Computed values

According to r2SCAN meta-GGA, orthorhombic BiO4W (space group Pnc2, no. 30) has a lattice constant b of 5.085 Å, a c-axis length of 5.564 Å and a crystallographic density D_x of 8.649 g cm⁻³.
According to rVV10, triclinic F2OSe (space group P1, no. 1) has a lattice constant b of 4.417 Å, a c-axis length of 4.853 Å, a crystallographic density D_x of 3.292 g cm⁻³, a mean nearest-neighbour distance of 1.721 Å, a shortest O nearest-neighbour distance of 1.617 Å and a first-shell O bond distance (max.) of 1.617 Å.
At the HSE06 hybrid DFT level, monoclinic KO2Sb (space group C2/c, no. 15) (remark: doubtful: two programs disagree under PBEsol) shows a lattice constant b of 8.638 Å.
Measurements on Au3In (Pmmn) find a = 4.746, b = 5.864, c = 5.168 Å (diffraction, on the paper's own axes). According to r2SCAN meta-GGA, ε-Au3In has a lattice constant b of 6.021 Å, a crystallographic density D_x of 15.92 g cm⁻³, a mean nearest-neighbour distance of 2.912 Å, a shortest Au nearest-neighbour distance of 2.910 Å and a first-shell Au bond distance (max.) of 3.035 Å.